Calculations on C16H4Cl4N4 (space group P-1, no. 2) (+1% biaxial strain in the (001) plane) with r2SCAN+D3(BJ) yield a lattice constant a of 5.811 Å, a b-axis lattice constant of 6.187 Å, a c of 10.23 Å, a density of 1.861 g/cm^3, an avg. NN distance r_NN of 1.318 Å and a minimum first-shell distance around N of 1.293 Å.

Calculations on Fe2Co2Cu5Au3 (space group Cm, no. 8) (-1.5% biaxial strain in the (001) plane, other dimensions held) with r2SCAN yield a density of states within about 0.4 eV of the Fermi energy of 0.519 states/eV per atom, a spin polarization ratio near the Fermi energy of -48.99 %, a largest local magnetic moment (spin contribution) of 3.116 Bohr magnetons, an elastic strain energy of 6.229 meV atom⁻¹ and a direction-averaged in-plane stress σ_ip (positive for tension) of -5.207 GPa.

With HISS+SOC, we obtain for Ti6Ge2Pt (space group P-62m, no. 189) (on the lattice of Ti6Ge2Si) a density of states within about 0.2 eV of the Fermi energy of 0.820 states/eV per atom.

Calculations on RaMoF6 (space group R-3m, no. 166) with mBJ yield a largest local magnetic moment (spin contribution) of 1.776 Bohr magnetons.

Calculations on BiNbO4 (space group Cmc2_1, no. 36) (+2% uniaxial strain along [100], other dimensions held) with HSE06 yield a calculated band-gap energy of 3.71 eV. Measurements on unstrained BiNbO4 (phase not stated) find a band gap of 2.6 eV.

Calculations on ordered Ga0.375Al0.625P0.875As0.125 (space group R3m, no. 160) (+0.75% biaxial strain in the (0001) plane) with MACE-MPA-0 (machine-learned potential) yield a V/N of 21.3 Å3/atom.

Calculations on MgNa2SnS4 (space group I-4, no. 82) with PET-OMat-S (machine-learned potential) (remark: doubtful: it relaxed to a cell whose proportions differ from the given one's by over 8%; without LO-TO splitting) yield a top zone-centre optical mode of 339 cm^-1.

With PET-OMat-S (machine-learned potential), we obtain for Cu2ZnSnS2Se2 (space group P1, no. 1) (P1 order with 50% unlike pairs) a transverse wave speed c_T in a polycrystalline solid of 2.253 km/s and a Debye temperature from elastic constants of 267.7 K.

Calculations on rock-salt InP with GFN1-xTB (tight binding) yield a V/N of 20.1 Å3/atom. When InP (F-43m) is measured, the volume is 25.27 Å³/atom (diffraction).

With MGGAC, we obtain for Sc4Zr2Al2SiC (space group I4/mmm, no. 139) (-1.2% uniaxial strain along [100]) a density of states within about 0.2 eV of the Fermi energy of 0.429 states/eV per atom.

With HSE06+D3, we obtain for C3ClN (space group P2_1/m, no. 11) a minimum first-shell distance around C of 1.160 Å and a longest C–neighbour distance in the first coordination sphere of 1.357 Å.

With r2SCAN, we obtain for Ga6AlBN4As4 (space group P1, no. 1) (-1.5% biaxial strain in the (001) plane) a longest Al–neighbour distance in the first coordination sphere of 1.851 Å and a lattice strain perpendicular to the (001) planes of 1.015 %.

With SevenNet-l3i5 (machine-learned potential), we obtain for LiBrF6 (space group R-3m, no. 166) a V/N of 15.6 Å3/atom.

With r2SCAN, we obtain for AlGaTe2 (space group P4/nmm) (-1% biaxial strain in the (001) plane) a lattice constant a of 4.099 Å, a c of 11.77 Å, a density of 5.911 g/cm^3, an avg. NN distance r_NN of 2.879 Å, a minimum first-shell distance around Al of 2.858 Å and a longest Al–neighbour distance in the first coordination sphere of 2.929 Å.

Calculations on Rb2SrF2I2 (space group I4/mmm, no. 139) with SevenNet-0 (machine-learned potential) yield a bulk modulus K of 19 GPa.

With HLE17, we obtain for GeMg4O5 (space group I4/mmm, no. 139) a real part of the complex refractive index at 589 nm of 2.103, an optical constant k at λ = 589 nm of 0.258, a real part of the complex refractive index at 193 nm of 2.172 and an optical constant k at λ = 193 nm of 0.696.

With PBEsol, we obtain for LaPtBiO (space group P4/nmm, no. 129) a density of states within about 0.2 eV of the Fermi energy of 0.493 states/eV per atom.

With HSE06, we obtain for KScIn2Br6 (space group R3) (at 3 GPa) a calculated minimum direct band gap of 3.314 eV.

Calculations on Ag3AsS3 (space group R3c) with rSCAN (remark: doubtful: it includes the strain energy of another functional's geometry) yield a formation energy from the elements of -0.17 eV/atom. In the lab, it shows a formation enthalpy of -121.4 kJ/mol, or -0.1797 eV/atom (powder, 298 K, EMF with solid electrolyte).

Calculations on PrPtPdGa (space group P6_3mc, no. 186) with PET-OMat-S (machine-learned potential) yield a formation energy from the elements of -0.90 eV/atom.

With PET-OMAD-S (machine-learned potential), we obtain for Sb5Se4 (space group I4/m, no. 87) a formation energy from the elements of 0.02 eV/atom.

With GFN1-xTB (tight binding), we obtain for a free-standing 2D crystal of WMo2S6 (+3% biaxial strain in its plane) a conduction-band effective mass of 0.46 m_e.

With vdW-DF-cx, we obtain for CaCdCu4O6 (space group Pmm2, no. 25) a calculated band-gap energy of 0.00 eV.

With PBEsol+SOC, we obtain for TiMoReTe6 (space group P3m1, no. 156) (remark: doubtful) a density of states within about 0.2 eV of the Fermi energy of 0.456 states/eV per atom.

With LDA, we obtain for SO2 (space group Aea2, no. 41) (at 3 GPa) a conduction-band effective mass of 1.36 m_e.

Calculations on C18H10F2N2 (space group P2_1/c, no. 14) with rVV10 yield a lowest optical-branch frequency at the BZ center (negative for an imaginary mode) of 16.65 cm^-1.

With PET-MAD-S 1.6 (machine-learned potential), we obtain for TaWZr2C4 (space group R-3m) a bulk modulus K of 246 GPa.

Calculations on PbSn2Mg2Te5 (space group I4mm) (+3% uniaxial strain along [110]) with HSE06 yield a calculated minimum direct band gap of 0.907 eV, an elastic strain energy of 8.060 meV atom⁻¹ and an applied uniaxial stress (σ > 0 for tension) of 2.668 GPa.

With PET-OMAD-S (machine-learned potential), we obtain for ZrNbSi2Bi2 (space group P4mm, no. 99) a formation energy from the elements of -0.41 eV/atom.

With EAM (force field), we obtain for Co2Pd3Ni3 (space group Pm, no. 6) (remark: without LO-TO splitting) a top zone-centre optical mode of 262 cm^-1.

With PET-OMAD-S (machine-learned potential), we obtain for NiAg8In5 (space group Amm2, no. 38) (-1% biaxial strain in the (001) plane) an elastic strain energy of 1.291 meV atom⁻¹ and a direction-averaged in-plane stress σ_ip (positive for tension) of -1.195 GPa.

With r2SCAN, we obtain for W3Si4C7 (space group R3m, no. 160) (at 7.5 GPa) a density of states within about 0.4 eV of the Fermi energy of 0.304 states/eV per atom.